DFT results

Cd2STe [P-4m2, No. 115] by PW91 => minimum optical phonon frequency ω_min at the Γ point (imaginary modes negative) 39.20 cm-1
niobium molybdenum nitride (NbMoN2) [P-3m1, No. 164] by PBE (remark: doubtful: it includes the strain energy of another functional's geometry) => E_f -0.71 eV per atom
lanthanum scandium oxide (La3ScO6) [Cm, No. 8] by MACE-MPA-0 (machine-learned potential) => minimum optical phonon frequency ω_min at the Γ point (imaginary modes negative) 67.79 cm-1
2H-Ge, +1% uniaxial strain along [11-20] by GFN1-xTB (tight binding) (remark: without LO-TO splitting) => highest-frequency Γ mode without LO–TO splitting 230 cm-1; vs expt.: unstrained Ge (4-layer polytype, P63/mmc): highest zone-centre phonon 299 cm⁻¹ (powder, Raman)
yttrium aluminum oxide (YAlO3) [R-3c, No. 167], +3.38% shear strain between [0001] and [1-100] by HSE06@PBE => calculated direct band gap 6.751 eV
Tl3AsSe3 [R3m, No. 160] by PBE => minimum optical phonon frequency ω_min at the Γ point (imaginary modes negative) 17.21 cm-1
CuTa2P3F3 [Cm, No. 8] by LDA (remark: doubtful: it includes the strain energy of another functional's geometry) => E_f -1.19 eV per atom
ZnCdSeTe [P3m1, No. 156], -1% biaxial strain in the (11-20) plane by PBEsol => lattice strain perpendicular to the (11-20) planes 1.013 %
Co2PI [P-6m2, No. 187] by SevenNet-0 (machine-learned potential) => mean atomic volume 16.9 Å³/atom
strontium ruthenium iron oxide (Sr3RuFeO6) [R-3c, No. 167] by PBE+U => a-axis length 9.787 Å, c-axis length 11.05 Å
SiC [P-6m2, No. 187], -2% uniaxial strain along [1-100] by r2SCAN+rVV10 (remark: without LO-TO splitting) => highest-frequency Γ mode without LO–TO splitting 1051 cm-1; vs expt.: unstrained SiC (3-layer polytype, F-43m): highest zone-centre phonon 795 cm⁻¹ (Raman)
La3Sn4 intermetallic [Cmcm, No. 63] by PBE => density of states N(E) averaged over approximately EF ± 0.4 eV 0.527 states/eV per atom
magnesium zinc oxide (Mg3Zn5O8) [P3m1, No. 156], +1% biaxial strain in the (11-20) plane by PBEsol => mean atomic volume 12.0 Å³/atom
HgZnSe2 [R3m] by PBE0 => calculated direct band gap 1.282 eV
ZrSiS [P4/nmm, No. 129], -1% biaxial strain in the (001) plane by LDA => a-axis length 3.457 Å, c-axis length 8.036 Å, D_calc 5.235 g/cm3, mean NN distance 2.548 Å, shortest S–X distance (X in the first shell) 2.600 Å, longest S bond length in the first coordination shell 2.812 Å; vs expt.: unstrained ZrSiS (tetragonal layered, P4/nmm): a = 3.546, c = 8.055 Å; unstrained ZrSiS (tetragonal, P4/nmm): density 4.96 g/cm³ (calculated from X-ray cell)
potassium lanthanum titanium oxide (KLaTi2O6) [P4/mmm, No. 123] by PBEsol => energy relative to the ordered Pmm2 structure 20.26 meV/atom